Simulation summary

When Sr2O2F2 [C2/m] is calculated with HSE06, the smallest HSE06 direct gap between the first and second conduction bands near the band edge (up to 5 eV) is 1.00 eV.
When AuHf2 [I4/mmm] is calculated with r2SCAN, the mean atomic volume is 20.3 Å³ per atom. Experiment gives it a volume of 20.19 Å³/atom (diffraction).
When the barium bismuth tantalate (105) surface [I4/mmm] is calculated with r2SCAN, the VBM depth below vacuum is 6.55 eV.
When Ni6S5 [Cmc21] is calculated with r2SCAN, the formation energy from the elements is -0.40 eV per atom. In experiments on Ni6S5 (phase not stated), the formation enthalpy is -0.4163 eV/atom (298 K).
We ran r2SCAN+rVV10 on the η-Fe3Nb3N (311) surface [Fd-3m] and found that its γ_surf is 3.09 J m-2.
We ran r2SCAN on pyrochlore yttrium iridate (remark: the magnetic order is undecided) and found that its largest atom-resolved magnetic moment is 0.50 μ_B, its magnetisation μ_0M is 0.18 T, its modulus of the electron spin polarization P(E_F) is 90 % and its ferromagnetic stabilization energy relative to the lowest competing magnetic order is -2 meV per magnetic atom.
When wolframite-type nickel molybdate is calculated with r2SCAN, the formation energy from the elements is -1.84 eV per atom. Measurements on NiMoO4 (C2/m) find a formation enthalpy of -251.3 kcal/mol (298 K).
When the SnAl3Ca2 (01-15) surface [R-3m] is calculated with r2SCAN, the work function φ is 3.51 eV.
We ran HSE06 on AuLa3N [Pnma] and found that its calculated band-gap energy is 0.00 eV.
When Pt9Mn2Sc [P4/mmm] is calculated with r2SCAN (remark: the magnetic order is undecided), the largest atom-resolved magnetic moment is 4.07 μ_B, the magnetisation μ_0M is 0.58 T, the modulus of the electron spin polarization P(E_F) is 19 % and the ferromagnetic stabilization energy relative to the lowest competing magnetic order is 4 meV per magnetic atom.
When the In3Bi3S8 (01-12) surface [R-3m] is calculated with r2SCAN+rVV10, the γ_surf is 0.31 J m-2.
When wurtzite-stannite Cu2CdGeS4 [Pmn21] (elements: Cu and Ge) is calculated with r2SCAN, the ΔE for the lowest-energy Cu↔Ge site swap is 2.57 eV.